Task: estimate the DD-r²SCANH with spin-orbit coupling result for F6LiNb (space group R-3).
Answer: theoretical band gap 10.83 eV

Q: What does r2SCAN meta-GGA give for Cd3In2Te6 (space group R3)?
A: The conduction-band effective mass is 0.17 m_0.

When RhSn2 (CoGe2 type) is measured, the density is 9.39 g/cm³ (low-temperature form).
Q: What does r2SCAN meta-GGA give for RhSn2 (space group I4/mcm)?
A: The D_calc is 9.54 g/cm³, the energy relative to competing phases is 53 meV atom⁻¹ and the DOS at the Fermi level is 0.40 per eV per atom.

Q: What does r²SCAN+rVV10 give for Cs2PdBr4 (space group P4/mmm)?
A: The frequency of the highest optical mode at q = 0 neglecting LO–TO splitting is 242 1/cm, the Raman efficiency of the most intense line above 50 cm⁻¹ is 250.0 10⁻⁹ per cm and steradian, the total Raman efficiency S_tot for shifts above 50 cm⁻¹ without LO lines is 680.6 10⁻⁹ per cm and steradian and the Raman peak area ratio A_strongest/A_total for non-LO modes above 50 cm⁻¹ is 37 %.

Task: estimate the vdW-DF-cx result for Cu3O5Sr2 (space group Cmmm).
Answer: heat of formation -1.59 eV atom⁻¹

Task: estimate the r2SCAN meta-GGA result for BPtRe (space group R-3m).
Answer: total magnetic moment per atom 0.00 μB per atom

Task: estimate the r²SCAN+D4 result for AlSiTe3 (space group P-31m).
Answer: electron density-of-states effective mass 1.19 m_0, minimum energy separation to the next conduction band for states near the CBM 0.00 eV, electron effective mass in the lightest direction 0.38 m_0, effective electron mass mn* in the direction of largest mass 0.64 m_0, interband spacing to the next-higher band at the electron band edge 0.19 eV and valence-band DOS effective mass 2.60 m_0

Task: estimate the r2SCAN meta-GGA result for PtW3 (space group P21/m).
Answer: heat of formation -0.10 eV atom⁻¹

Q: What does r²SCAN+D4 give for AlGeTe3 (space group P-1)?
A: The minimum splitting between the top two valence bands near the VBM is 0.03 eV, the lowest hole effective mass in any crystal direction is 0.47 m_0, the hole effective mass in the heaviest direction is 2.58 m_0 and the energy separation between the highest and second-highest valence bands at the VBM k-point is 0.61 eV.

Q: What does r2SCAN meta-GGA give for MgRuSc2 (space group P4/mmm)?
A: The total magnetic moment per atom is 0.00 μB per atom.

Task: estimate the r2SCAN meta-GGA result for Bi2MgO6Ti (space group P21/c).
Answer: heat of formation -2.23 eV atom⁻¹

Task: estimate the r2SCAN meta-GGA result for Ga4P2SSi (space group I-4).
Answer: total magnetic moment per atom 0.00 μB per atom

Q: What does r²SCAN+rVV10 give for H9La4 (space group P4/mmm)?
A: The heat of formation is -0.74 eV atom⁻¹.

Task: estimate the HSE06 hybrid DFT result for Br2FN3Sr6 (space group P-3m1).
Answer: theoretical minimum direct energy gap 2.85 eV

Task: estimate the r2SCAN meta-GGA result for AgCuGa2O4 (space group R-3m).
Answer: total magnetic moment per atom 0.00 μB per atom

Q: What does r2SCAN meta-GGA give for AsBiCa6N2 (space group Fm-3m)?
A: The heat of formation is -1.24 eV atom⁻¹.

Q: What does r²SCAN with independent particles and r²SCAN's gap, at long wavelengths give for rhombohedral CdO3Sn?
A: The static birefringence Δn (IPA) is 0.032 and the zero-frequency IPA refractive index n(0) is 2.08.

Task: estimate the r2SCAN meta-GGA result for ordered In0.75Ga0.25N (space group P-43m).
Answer: heat of formation -0.19 eV atom⁻¹

Q: What does r2SCAN meta-GGA give for BaIr4KSb4 (space group Cmmm)?
A: The electrical resistivity due to phonon scattering at 300 K in the direction of highest conductivity, calculated with r²SCAN is 57.39 μΩ-cm.

Task: estimate the HSE06 hybrid DFT result for Al2GeS2Si (space group P21/m).
Answer: total magnetic moment per atom 0.00 μB per atom

Task: estimate the HSE06 hybrid DFT result for As2Na2S3Se (space group P1).
Answer: theoretical minimum direct energy gap 2.03 eV

Task: estimate the r2SCAN meta-GGA result for GaSi3Sr2 (space group P-6m2).
Answer: D_calc 3.91 g/cm³, energy relative to competing phases 24 meV atom⁻¹, cohesion energy 3.87 eV atom⁻¹ and DOS at the Fermi level 0.39 per eV per atom

Q: What does r2SCAN meta-GGA give for rhombohedral PbZrO3 (space group R3m)?
A: The theoretical band gap is 3.56 eV.

Task: estimate the r²SCAN with independent particles and r²SCAN's gap result for O3Pb2 (space group R-3).
Answer: high-frequency dielectric constant ε∞ in the independent-particle approximation 5.64 and spread of the absorption onset energy E_onset between polarisations 0.09 eV

Q: What does r2SCAN meta-GGA give for B6Be2Th (space group Immm)?
A: The total magnetic moment per atom is 0.00 μB per atom.

Q: What does r²SCAN+rVV10, from the Fermi surface give for Pr4Pt5Sr (space group Cmcm)?
A: The average plasma frequency is 4.06 eV.

Q: What does PBEsol, for the best-conducting or the mean polarisation give for Na7CdBC57 (space group P1) (wavelength: 633, thickness: 10)?
A: The Epl of the lowest plasmon mode (best-conducting or average polarization) is 2.03 eV.

Task: estimate the r²SCAN+rVV10 result for H3Na4 (space group R-3m).
Answer: D_calc 1.35 g/cm³, cohesion energy 1.87 eV atom⁻¹ and DOS at the Fermi level 0.072 per eV per atom

In experiments on BiClS (Pnma), the formation enthalpy is -208 kJ/mol (give or take 0.023, at 298 K, from decomposition pressures).
Q: What does optB86b-vdW give for demicheleite-(Cl) (BiClS) (space group Pnma)?
A: The heat of formation is -0.79 eV atom⁻¹.

Task: estimate the G₀W₀@r²SCAN result for α-BrNTi (start: r²SCAN).
Answer: minimum direct G0W0 band gap (r2SCAN starting point) 1.43 eV and smallest vertical gap minus band gap by single-shot GW on r2SCAN orbitals 0.00 eV

Task: estimate the r2SCAN meta-GGA result for KNaO3Pb2 (space group P1).
Answer: theoretical band gap 1.92 eV

Task: estimate the r2SCAN meta-GGA result for OTl2 (space group R-3m).
Answer: hole effective mass in the heaviest direction 0.36 m_0, energy separation between the highest and second-highest valence bands at the VBM k-point 0.62 eV, minimum energy separation to the next conduction band for states near the CBM 0.43 eV and minimum splitting between the top two valence bands near the VBM 0.45 eV